CdHgAsBr (R3m)
functional: HSEsol
theoretical electronic band gap: 0.00 eV

rhombohedral Sn₃SiO₈ (R-3, #148)
functional: GW (G0W0@PBE)
remark: doubtful: the k-points may have missed a band edge, or a crossing of bands
theoretical electronic band gap: 2.44 eV

TiO2(B) (C2/m), -0.75% uniaxial strain along [010]
functional: GFN1-xTB (tight binding)
theoretical electronic band gap: 2.09 eV
measured: TiO2 (TiO2 (B), C2/m): band gap 3.0 eV (n-type)

tetragonal Ge₂STe (P4/mmm, #123)
functional: PBEsol+U
theoretical electronic band gap: 0.00 eV

monoclinic La₈N₄S₃Se₃ (Pm, #6), -2.25% biaxial strain in (001), no Poisson relaxation
functional: PBE+D4
theoretical electronic band gap: 0.78 eV

hexagonal WMoSe₄ (P-6m2, #187), (0001) biaxial strain, ε = +2.4%
functional: LDA
theoretical electronic band gap: 0.67 eV
measured: Mo0.5W0.5Se2 (monolayer, P63/mmc): optical gap 1.57 eV (monolayer, 300 K, photoluminescence)

monoclinic ZnCl₂ (C2/m, #12)
functional: PBE
theoretical electronic band gap: 4.16 eV

tetragonal GeZrO₄ (P-4m2, #115)
functional: HSE06@PBE
theoretical electronic band gap: 2.54 eV

Ba2HfZrO6 (P4/mmm), at 3 GPa
functional: GLLB-SC
theoretical electronic band gap: 6.39 eV

trigonal HfW₄NbC₆ (P3m1, #156), using the HfTa₄NbC₆ cell parameters
functional: r2SCAN
theoretical electronic band gap: 0.00 eV

tetragonal KBiF₆ (P4₂/mcm, #132)
functional: HSE06@PBE
theoretical electronic band gap: 5.22 eV

rhombohedral Hg₇S₂Se₅ (R3m, #160)
functional: PBE+D3(BJ)
theoretical electronic band gap: 0.00 eV

rhombohedral ZrTaW₂Mo₄ (R-3m, #166)
functional: PBE
theoretical electronic band gap: 0.00 eV

WMoS4 (P-6m2), on the lattice of WMoSe4
functional: LDA
theoretical electronic band gap: 0.30 eV
measured: unstrained WMoS4 (alloy, P63/mmc): band gap 1.4 eV (photoluminescence at ambient conditions)

ZnIn6GeN8 (P3m1), +1.12% shear strain between [1-100] and [0001]
functional: PBEsol
theoretical electronic band gap: 0.00 eV

monoclinic In₂YAl₃N₆ (Cm, #8), (001) biaxial strain, ε = +0.5%
functional: PBE
theoretical electronic band gap: 1.57 eV

cubic NaO₃I (P2₁3, #198)
functional: PBE0@PBE
theoretical electronic band gap: 5.83 eV

tetragonal Ga₄AlN₅ (I-4m2, #119), (100) biaxial strain, ε = +1.5%
functional: HSE06
theoretical electronic band gap: 2.94 eV
measured: Al0.2Ga0.8N (alloy, P63mc): optical gap 3.88 eV (film, 298 K, n-type, on sapphire, transmission cut-off near 320 nm, optical transmission)

cinnabar-type HgO
functional: HSE06@PBE
theoretical electronic band gap: 2.19 eV
measured: HgO (Pnma): band gap 2.2 eV (at an unstated temperature)

zinc-blende InP (F-43m, #216)
functional: HSE06+D3(BJ)
theoretical electronic band gap: 1.21 eV
measured: band gap 1.42 eV (zincblende, 0 K)

α-BeBr₂, uniaxially strained by -3% along [001]
functional: PBE+D3(BJ)
theoretical electronic band gap: 5.35 eV

cubic BaSrHf₂O₆ (Fm-3m, #225), (110) biaxial strain, ε = +1.6%
functional: PBE0@PBE
theoretical electronic band gap: 5.97 eV

In2Ga3Sb5 (I-4m2)
functional: vdW-DF-cx
theoretical electronic band gap: 0.00 eV
measured: Ga0.6In0.4Sb (alloy, F-43m): band gap 0.4 eV (polycrystal, 300 K, electrical and optical)

monoclinic HfSnO₄ (Pm, #6)
functional: LDA
theoretical electronic band gap: 2.06 eV

hexagonal TaNbCo₄ (P-6m2, #187), spin-unpolarized
functional: PBE
theoretical electronic band gap: 0.00 eV

trigonal Bi₂SbTe₃ (P-3m1, #164), (0001) biaxial strain, ε = -0.8%
functional: r2SCAN
theoretical electronic band gap: 0.00 eV

rhombohedral InGa₅As₆ (R3, #146)
functional: HSE06@PBE
theoretical electronic band gap: 0.93 eV

Hf2Si2PBr (P4mm)
functional: HSE06+D3(BJ)-ATM
theoretical electronic band gap: 0.00 eV

hexagonal ZnTlGe (P6₃mc, #186), using the LiTlGe cell parameters
functional: PBE
theoretical electronic band gap: 0.00 eV

rhombohedral GaSb (R-3m, #166)
functional: r2SCAN
theoretical electronic band gap: 0.25 eV
measured: GaSb (zinc-blende, F-43m): band gap 0.68 eV (direct)

rutile SnO₂ (P4₂/mnm, #136)
functional: HSE06
theoretical electronic band gap: 2.39 eV
measured: band gap 3.6 eV (300 K, optical)

tetragonal TiNbN₂ (P4/mmm, #123), uniaxially strained by +0.5% along [110]
functional: rev-vdW-DF2
theoretical electronic band gap: 0.00 eV